compound & space group & case & functional & remark & calculated direct band gap [eV] & lab value \\
\hline
monoclinic Cs$_3$Nb$_2$AsSe$_{11}$ & Cc & on the r2SCAN+rVV10 structure & DD-RSH-CAM with spin-orbit coupling & - & 2.46 & - \\
delta-erbium(III) sulfide & - & - & PBE0 & 4f levels left out & 3.01 & band gap = 2.58 eV (monoclinic, single crystal) \\
rhombohedral chromium tribromide & - & - & HSE06+D3 & D3 may have made this false & 3.16 & optical gap = 1.48 eV (1.6 K, photoluminescence) \\
alpha-cobalt(II) iodide & P-3m1 & - & HSE06 & - & 2.79 & - \\
monoclinic Bi$_3$O$_4$Cl & C2/c & on the r2SCAN structure & QSGW & - & 5.10 & - \\
InI & Cmcm & on the r2SCAN+rVV10 structure & QSGW & - & 2.36 & - \\
monoclinic GdCd$_4$O(BO$_3$)$_3$ & Cm & on the r2SCAN structure & B3LYP & - & 4.12 & - \\
trigonal cesium nitrate & - & - & HSEsol & - & 5.59 & - \\
wurtz-stannite copper zinc silicon sulfide & - & - & optB88-vdW & - & 1.24 & smallest direct gap = 3.39 eV (wurtz-stannite, single crystal, E perpendicular to c, extrapolated to 0 K, piezoreflectance) \\
Na2SO3 & P-3 & - & vdW-DF3-opt2 & - & 5.15 & - \\
zincblende aluminum phosphide & F-43m & on the r2SCAN structure & G0W0@r2SCAN & - & 4.49 & smallest direct gap = 3.6 eV (cubic, 4.2 K, at Γ point) \\
tetragonal BaTiO3 & P4mm & on the r2SCAN structure & HISS & - & 4.50 & smallest direct gap = 3.05 eV (tetragonal, single crystal, 298 K, from k^2 extrapolation, optical absorption edge) \\
wurtzite cadmium sulfide & - & on the r2SCAN+rVV10 structure & DD-r2SCANH with spin-orbit coupling & - & 2.74 & band gap = 2.4 eV (greenockite) \\
BIBO (bismuth triborate) & - & - & r2SCANh & - & 5.80 & - \\
monoclinic CsLaP$_4$O$_{12}$ & P2$_1$ & on the r2SCAN structure & HSE06 with spin-orbit coupling & - & 7.17 & - \\
tetragonal Cd$_{12}$Ge$_{17}$B$_8$O$_{58}$ & P-4 & - & PBE+D3 & - & 2.14 & - \\
β-KBiSe$_2$ & - & - & PBE0 & - & 2.74 & KBiSe2 (alloy, Fm-3m): band gap = 0.84 eV (diffuse reflectance) \\
rhombohedral NaInSe$_2$ (sodium indium selenide) & R-3m & - & r2SCAN & - & 1.74 & - \\
cubic cesium silver bismuth bromide & - & on the r2SCAN+rVV10 structure & evGW0 & - & 4.02 & Cs2AgBiBr6 (Fm-3m): smallest direct gap = 2.5 eV (film, optical absorption) \\
monoclinic Tl$_2$Hg$_3$S$_4$ (thallium mercury sulfide) & C2/c & on the r2SCAN+rVV10 structure & PBEsol-1/2 & - & 2.52 & - \\
m-hafnium oxide & - & on the r2SCAN structure & HSE06 & - & 5.76 & smallest direct gap = 5.61 eV (monoclinic, powder, 300 K, diffuse reflectance) \\
LiEuPSe4 & Ama2 & on the r2SCAN+rVV10 structure & HSE06 & - & 1.37 & band gap = 2.0 eV \\
monoclinic strontium yttrium tantalate (Sr$_2$YTaO$_6$) & P2$_1$/c & - & r2SCAN0 & - & 6.70 & optical gap = 4.7 eV (at room temperature, from the onset of optical absorption) \\
wolframite-type iron tungstate & - & on the r2SCAN+U structure & LC-ωPBE & - & 7.97 & - \\